First-principles data

We ran derived from HSE06, and from the study of self-trapping (r2SCAN, with the carrier's self-interaction removed), with any spin-orbit correction on double perovskite NbInBa2O6 and found that its calculated E_g (incl. any SOC shift) − STH level depth is 3.72 eV.
When orthorhombic BaCO3 (Pnma) is calculated with derived from HSE06, and from the study of self-trapping (r2SCAN+rVV10, with the carrier's self-interaction removed), with any spin-orbit correction, the calculated E_g (incl. any SOC shift) − STH level depth is 4.39 eV.
We ran DD-r2SCANH with spin-orbit coupling on AgCdInS3 (silver cadmium indium sulfide) (Cm) and found that its calculated E_gap is 1.53 eV.
We ran GGA-PBEsol on Hf5NiSn3 intermetallic (P6_3/mcm) and found that its K_0 is 128 GPa.
When the (1 3 1) facet of Mg2Cu intermetallic (Fddd) is calculated with r²SCAN, the vacuum work function is 3.88 eV.
When Li7FeTa8O24 (lithium iron tantalum oxide) (P1) is calculated with r²SCAN, the crystal density is 7.71 g/cm3, the formation energy ΔE_cp relative to the most competing phases is 136 meV atom⁻¹ and the E_coh is 6.44 eV per atom.
We ran r²SCAN on W2MnB2 (tungsten manganese boride) (P4/mbm) and found that its E_form is -0.43 eV per atom.
When the (2 1 0) facet of ZrCuGe (zirconium copper germanide) (Pnma) is calculated with GGA-PBEsol, the vacuum work function is 4.28 eV.
We ran HSEsol on chalcopyrite ZnSiP2 (I-42d) (ISPIN = 1) and found that its calculated E_gap is 1.87 eV. Measurements on ZnSiP2 (I-42d) find a band gap of 2.07 eV (experimental pseudodirect gap quoted from Landolt-Börnstein).
We ran DD-RSH-CAM with spin-orbit coupling on Sc2Ge2O7 (Fd-3m) and found that its calculated E_gap is 7.07 eV.
We ran r2SCAN+rVV10 on BiSe2 (bismuth selenide) (C2/m) and found that its modulus of elasticity in shear is 16 GPa and its Young's modulus of elasticity is 40 GPa.
When MgCN2 (R-3m) is calculated with HSE, the calculated direct gap E_g^dir is 5.90 eV.